tetragonal Au₂InY₂ [P4/mbm]; LAK (remark: doubtful: it includes the strain energy of another functional's geometry); formation energy: -0.84 eV/atom
tetragonal Al₂B₂In₃N₇ [I4mm]; PET-MAD-S 1.6 (machine-learned potential); formation energy: -0.11 eV/atom
tetragonal SiU₃ [I4/mmm], Fmmm input geometry; PBEsol; formation energy: -0.24 eV/atom [lab value: SiU3 (I4/mcm): formation enthalpy = -105 kJ/mol (at 298 K, by calorimetry)]
monoclinic Al₂CoSi₂ [C2/m]; HSE06 (remark: doubtful: it includes the strain energy of another functional's geometry); formation energy: -0.19 eV/atom